First-principles data

formula & symmetry & system & functional & remark & top zone-centre optical mode [cm⁻¹] & experiment \\
\hline
CGe$_{3}$ & Imm2 & - & hybrid DFT (HSE06) & without LO-TO splitting & 625 & - \\
PSbSnSr$_{2}$ & P2$_{1}$/m & - & PET-MAD-S 1.6 (machine-learned potential) & without LO-TO splitting & 291 & - \\
Ba$_{5}$Bi$_{2}$OS & P4/mmm & - & MACE-MPA-0 (machine-learned potential) & without LO-TO splitting & 234 & - \\
moganite (O$_{2}$Si) & - & - & DFT (PBEsol) & without LO-TO splitting & 1170 & O2Si (rutile (stishovite), P42/mnm): highest zone-centre phonon = 967 cm⁻¹ (Raman scattering) \\
ordered Mg$_{0.25}$Cd$_{0.75}$Se$_{0.25}$Te$_{0.5}$S$_{0.25}$ & Pm & - & PET-OMat-S (machine-learned potential) & without LO-TO splitting & 318 & - \\
As$_{2}$GePb & I-42d & with the lattice vectors of CdGeAs$_{2}$ & DFT (PBEsol) & without LO-TO splitting & 296 & - \\
Cu2Ga3 & P-3m1 & on the lattice of Cu2Al3 & DFT (r2SCAN) & without LO-TO splitting & 237 & - \\
Au$_{2}$BaGa$_{2}$Sc & P-3m1 & - & HISS & without LO-TO splitting & 223 & - \\
Cd3SnSe4 & I-42m & - & hybrid DFT (HSE06) & without LO-TO splitting & 171 & - \\
AgCdZn & P-6m2 & - & PET-MAD-S 1.6 (machine-learned potential) & without LO-TO splitting & 168 & - \\
Al$_{2}$In$_{2}$N$_{3}$P & Cm & - & DFT (r2SCAN) & without LO-TO splitting & 686 & - \\
Hf$_{2}$S & P6$_{3}$/mmc & - & SevenNet-l3i5 (machine-learned potential) & without LO-TO splitting & 327 & - \\
orthorhombic B$_{2}$Ru & - & +1% biaxial strain in (100), no Poisson relaxation & DFT (r2SCAN) & without LO-TO splitting & 815 & - \\
ordered AlP$_{0.5}$Sb$_{0.5}$ & R3m & -4.5% isotropic strain within the (10-10) plane & DFT (PBEsol) & without LO-TO splitting & 447 & - \\
post-perovskite GeMgO$_{3}$ & - & +1% isotropic strain within the (010) plane & DFT (r2SCAN) & without LO-TO splitting & 733 & unstrained GeMgO3 (R-3): highest zone-centre phonon = 722 cm⁻¹ (powder, Raman and infrared spectroscopy) \\
FSe$_{2}$ & C2/m & - & PET-MAD-S 1.6+D3(BJ) (machine-learned potential) & without LO-TO splitting & 324 & - \\